First-principles data

Experiment gives GeN2Zn (Pna21) a band gap of 3.2 eV (powder, diffuse reflectance at room temperature). With GW (G₀W₀@r²SCAN), we obtain for chalcopyrite GeN2Zn a calculated electronic band gap of 3.22 eV.

Calculations on Ca3Pd2Rh (Cmmm, No. 65) with r2SCAN yield a hyperbolic bandwidth of 0.00 eV and an interband ε2 averaged over 800–2500 nm of 38.